Computed values

compound	symmetry	case	functional	remark	net magnetic moment μ [Bohr magnetons per atom]	expt.
Na2FeO2F	P-3m1	-	PBE+U	-	0.0	-
Mg7V	I4/mmm	+2.4% biaxial strain in the (110) plane, other dimensions held	LAK	-	0.0	-
Au2CoIn	P3m1	at the lattice parameters of Au2AgIn	PBEsol	-	0.4	-
AgCo	P-6m2	-	PBEsol	-	0.9	-
CoNi7Al8	Pmmm	+1% biaxial strain in the (001) plane	BLYP	-	0.0	-
Pb2ZrRuO6	P4mm	at a pressure of 7.5 GPa	PBEsol	doubtful	0.1	-
Fe3Pt2Ni7	Pmmm	-	PBEsol	-	1.2	-
W8Cr2Re5	P42/mnm	-	PBE	-	0.2	-
NiCu	C2/m	shear strain of +3.6% between the [001] and [010] directions	PBE	-	0.1	-
Fe3Pb	Fm-3m	-	PBEsol	-	1.7	-
PbRuO3	I4/mcm	-	WC	-	0.2	-
VCo2Al	Fm-3m	-	PBEsol	-	0.5	saturation moment per atom = 0.4875 μB